{"formula": "LuMnO3", "sg": "Pnma", "xc": "HSE06", "remark": "doubtful", "theoretical maximum bandgap in the neighbourhood of the Fermi energy [eV]": 1.928, "observed": "LuMnO3 (P63cm): band gap 1.1 eV (single crystal, onset of optical conductivity)"}
{"formula": "monoclinic ScCu₄Ga₃O₈", "sg": "P2/m", "case": "Al dopant on a Ga site (AlGa) (site 3 of 3), site fraction 1/6", "xc": "r2SCAN", "theoretical maximum bandgap in the neighbourhood of the Fermi energy [eV]": 1.564, "theoretical E_LUMO − E_HOMO [eV]": 1.564}
{"formula": "rhombohedral RbSr₂O₆I", "sg": "R3̄", "case": "Cl dopant on an I site (ClI), site fraction 1/4", "xc": "HSE06", "theoretical maximum bandgap in the neighbourhood of the Fermi energy [eV]": 3.818, "theoretical E_LUMO − E_HOMO [eV]": 3.818}
{"formula": "ScRhTe", "sg": "F-43m", "case": "Ir substituting for Rh, 1 in 8", "xc": "HSE06", "theoretical maximum bandgap in the neighbourhood of the Fermi energy [eV]": 0.939, "theoretical E_LUMO − E_HOMO [eV]": 0.939}